Simulation summary

compound, symmetry, functional, result, experimental value
CaPt2, "P63/mmc, #194", r2SCAN, ρλ figure of merit along the worst transport axis 25.7 ×10⁻¹⁶ Ω m², -
Ag2GeF6, "P21/c, #14", r2SCAN shifted to the HSE06 gap, n(0) 1.53; electronic part of the relative permittivity (εel) 2.35; refractive index at 589 nm 1.55; zero-frequency electronic birefringence Δn(0) 0.004; birefringence at a wavelength of 589 nm 0.004; V-number 67, -
Ca5Cu2Rh2O12, "P1, #1", HSE06, calculated smallest valence-to-conduction band separation at the same k-point 1.29 eV, -
Ti3NiGa2, P4/mmm, r2SCAN, partial DOS of Ti 3d states at EF per eV and Ti atom 1.01; partial DOS of Ni 3d states at EF per eV and Ni atom 0.37; partial DOS of Ga 4s states at EF per eV and Ga atom 0.016; partial DOS of Ga 4p states at EF per eV and Ga atom 0.14, -
NiPtGa, "P63/mmc, #194", r2SCAN, partial DOS of Ni 3d states at EF per eV and Ni atom 0.44; partial DOS of Pt 5d states at EF per eV and Pt atom 0.21; partial DOS of Ga 4s states at EF per eV and Ga atom 0.028; partial DOS of Ga 4p states at EF per eV and Ga atom 0.16, -
K3TlPu2S6, "C2/m, #12", r2SCAN+rVV10, ΔEf -1.58 eV atom⁻¹, -
MgPdIn, Pnma, r2SCAN, unscreened intraband plasma energy 5.83 eV; minimum Drude plasma frequency over polarization directions 5.33 eV; lowest plasmon energy 12.61 eV; −ε′/ε″ (633 nm) 0.66; αs (opaque sample) 31 %; visible light transmittance of a 10 nm film 28 %, -
La2Zn4AlSi3, P-4m2, r2SCAN, lanthanum electric field gradient (Vzz) 5.48 ×10²¹ V/m²; (Vxx − Vyy)/Vzz at the La site 0.56; absolute value of eQV_zz/h at the lanthanum nucleus 27.3 MHz; highest La NQR frequency 5.66 MHz; aluminum electric field gradient (Vzz) -3.24 ×10²¹ V/m²; (Vxx − Vyy)/Vzz at the Al site 0.00, -
AcScIrO6, P312, r2SCAN, mean net atomic charge of Sc from Bader analysis 2.10 e; mean net atomic charge of Ac from Bader analysis 2.41 e; mean net atomic charge of Ir from Bader analysis 2.30 e; mean net atomic charge of O from Bader analysis -1.14 e, -
Pd6InGa, "P4/mmm, #123", r2SCAN, indium electric field gradient (Vzz) 0.65 ×10²¹ V/m²; (Vxx − Vyy)/Vzz at the In site 0.00; absolute value of eQV_zz/h at the indium nucleus 12.1 MHz; highest In NQR frequency 2.02 MHz; gallium electric field gradient (Vzz) -0.32 ×10²¹ V/m²; (Vxx − Vyy)/Vzz at the Ga site 0.00, -
Hf5ZnBi3, "P63/mcm, #193", r2SCAN, absorptive part of the interband relative permittivity at 0.5 eV 63; absorptive part of the interband relative permittivity at 0.75 eV 51; absorptive part of the interband relative permittivity at 1 eV 41; absorptive part of the interband relative permittivity at 1.25 eV 34; absorptive part of the interband relative permittivity at 1.5 eV 30; absorptive part of the interband relative permittivity at 2 eV 22, -
AgCm2Cl8, "C2/m, #12", r2SCAN+rVV10, calculated band gap with SOC 0.35 eV, -
SrCa2ZnN, "P4/mmm, #123", r2SCAN+rVV10, absorptive part of the interband relative permittivity at 3 eV 9.0; absorptive part of the interband relative permittivity at 5 eV 3.2, -
K3Hg3(SO3)2Br5, "Pnma, #62", r2SCAN, Br 4p orbital occupancy per atom 5.6; centroid of the occupied Br 4p PDOS (E_VBM = 0) -1.94 eV; O 2p orbital occupancy per atom 4.9; centroid of the occupied O 2p PDOS (E_VBM = 0) -3.37 eV, -
Ag3Bi3InSe8, R-3m, r2SCAN+rVV10, unscreened intraband plasma energy 2.88 eV; minimum Drude plasma frequency over polarization directions 2.62 eV; lowest plasmon energy 15.78 eV; αs (opaque sample) 55 %; visible light transmittance of a 10 nm film 17 %; bandwidth of hyperbolic dispersion 0.00 eV, -
CuCrTe4, "P2/m, #10", r2SCAN+rVV10, plasma frequency ωp 1.63 eV; root mean square (RMS) electron velocity on the Fermi surface 3.02 ×10⁵ m/s; ρ0 × λ 72.9 ×10⁻¹⁶ Ω m²; lowest Drude plasma frequency 0.91 eV; largest principal value of ωp 2.01 eV; resistivity × MFP along the best axis 54.4 ×10⁻¹⁶ Ω m², -
Ti2Ir5Si, Pbam, r2SCAN, shear modulus 151 GPa; Young modulus 388 GPa; Poisson's ratio ν 0.28; crystallographic density Dx 16.1 g/cm3; K 295 GPa; universal anisotropy factor AU 0.21, -
Sr3Ni2Ge4, "C2/m, #12", r2SCAN, real part of the dielectric constant at a wavelength of 633 nm -0.36; imaginary part of the dielectric function at 633 nm 11, -
K2Ca2PoO6, "C2/m, #12", r2SCAN, calculated smallest valence-to-conduction band separation at the same k-point 2.38 eV; calculated band gap with SOC 2.16 eV, -
C13H14O3, "P-1, #2", r2SCAN+rVV10, bulk modulus B0 12 GPa, -
Sr2YbPaO6, "R-3m, #166", r2SCAN, Yb 5d orbital occupancy per atom 1.3; centroid of the occupied Yb 5d PDOS (E_VBM = 0) -3.42 eV; Yb 4f orbital occupancy per atom 13; centroid of the occupied Yb 4f PDOS (E_VBM = 0) -1.29 eV; Pa 6d orbital occupancy per atom 1.7; centroid of the occupied Pa 6d PDOS (E_VBM = 0) -3.81 eV, -
CaMgSi, "Pnma, #62", r2SCAN, splitting of the top two valence bands 0.03 eV, -
La2Sn3, "P4/mbm, #127", r2SCAN, mean net atomic charge of La from Bader analysis 1.38 e; mean net atomic charge of Sn from Bader analysis -0.92 e, -
Fe2Ni, "Pnma, #62", r2SCAN, bulk modulus B0 184 GPa, "Fe2Ni (alloy, Fm-3m): bulk modulus 101.6 GPa (298 K, adiabatic)"